DFT (PBEsol) predicts that the (101) facet of Zr2Au intermetallic [I4/mmm] (d_slab = 15.7 Å) has a mean distance to the nearest neighbour of 2.925 Å, a distance between the film's outermost nuclei of 14.24 Å and a shortest distance between two atoms of 2.860 Å. PET-OMat-S (machine-learned potential) predicts that Ru2RhCo2 intermetallic [R3m] has a bulk modulus of 209 GPa. PW91 predicts that the (010) facet of calcium zirconium cobalt silicide CaZrCo4Si4 [C2/m] (d_slab = 5.7 Å) has a work function of 3.92 eV. DFT (r2SCAN) gives Au (110) [Im-3m] (d_slab = 6.9 Å) (remark: doubtful: it includes the strain energy of another functional's geometry) a surface energy of 0.85 J/m². Experiment gives Au (fcc, Fm-3m) a mean surface energy of 1.4 J/m² (solid surface tension). DFT (r2SCAN) predicts that ordered Hg0.5Zn0.5Se (11-20) [P3m1] (d_slab = 6.2 Å) has an electron affinity of 4.12 eV. PET-OMAD-S+D3(BJ) (machine-learned potential) predicts that a sheet of InS [P63/mmc] (2 layers) has a cleavage energy of 0.48 J/m². hybrid DFT (HSE06) gives In incorporated on the Zn sublattice (site 3 of 3) in Zn6Te5Se [P31m] (5.56% In doping) (remark: doubtful: the k-mesh, or the interpolation on it, may be too coarse) a theoretical widest gap near the Fermi level of 1.430 eV, a net spin moment of the cell of 1 μB and a largest spin moment on one atom of 0.192 μB. DFT (PBEsol) predicts that rutile-type IrO2 (001) (d_slab = 7.9 Å) has a surface energy of 2.83 J/m². DFT (PBEsol) predicts that the (11-20) facet of gallium vanadium germanide GaVGe2 [P3m1] (d_slab = 8.2 Å) has a theoretical band gap of 0.00 eV. SevenNet-l3i5 (machine-learned potential) gives ordered AlP0.5As0.5 [P-4m2] a volume of 22.0 Å³ per atom. DFT-LDA gives Bi substituting for As in gray As [R-3m] (1 in 32) (remark: doubtful: it includes the strain energy of another functional's geometry) a substitution energy of 0.36 eV. DFT (PBE) gives a (001) film of HfZrSi2 (about 12 Å thick (on the ordered crystal's own axes), with Nb for the outermost Zr) a work function of 3.52 eV. DFT (PBEsol) predicts that a neutral missing Mg atom in MgIn2 intermetallic [C2/m] (27-atom supercell) has a density of states within about 0.4 eV of the Fermi level of 0.434 states/eV per atom. vdW-DF gives the calcium palladium arsenide CaPd2As2 [I4/mmm] (remark: doubtful: it includes the strain energy of another functional's geometry) a formation energy of -0.59 eV per atom. DFT (PBEsol) gives alpha-cristobalite SiO2 (001) (d_slab = 5.3 Å) a surface energy of 2.06 J/m². Experimentally, SiO2 (phase not stated) has a mean surface energy of 0.2577 J/m² (powder, filler surface in air, sum of dispersion and polar components, gravimetric wetting measurement). DFT (PBEsol) predicts that O incorporated on the N sublattice (next to 3 Hf, 2 Ti and 1 Zr) in hafnium zirconium titanium nitride Hf2ZrTiN4 [P2/m] (6.25% O doping) has a density of states within about 0.4 eV of the Fermi level of 0.359 states/eV per atom. hybrid DFT (HSE06) predicts that the (311) surface of SrB6 [Pm-3m] (5.0 Å film) has a theoretical smallest direct gap of 0.609 eV. In experiments on bulk SrB6 (cubic hexaboride (CaB6 type), Pm-3m), the band gap is 1.0 eV (20 K, ARPES). r²SCAN+D3(BJ) gives I incorporated on the Te sublattice in Hf2SSe2Te [P3m1] (substituted fraction x = 1/4) a lattice constant a of 3.761 Å, a lattice constant c of 12.61 Å, a mean distance from the doped site to its 3 nearest neighbours of 2.934 Å and a change in volume per atom of -0.264 %. optB86b-vdW gives TaTi3O8 [Pmmm] (remark: doubtful: it includes the strain energy of another functional's geometry) a formation energy of -3.17 eV per atom. optB88-vdW gives the (100) facet of CoNiCu intermetallic [Imm2] (d_slab = 6.2 Å) a magnetic moment of 0.78 μB per atom. RPBE predicts that Hf2TiC3 [P-3m1] has a density of states within about 0.4 eV of the Fermi level of 0.148 states/eV per atom. RPBE predicts that the titanium nickel germanide TiNiGe [Pnma] has a theoretical band gap of 0.00 eV. DFT-LDA gives ordered ZnS0.5Se0.5 (10-10) [P63mc] (d_slab = 16.8 Å) an ionization energy of 5.73 eV. DFT (PBE) gives L12 Ag3In (111) (d_slab = 9.8 Å) a surface energy of 0.57 J/m².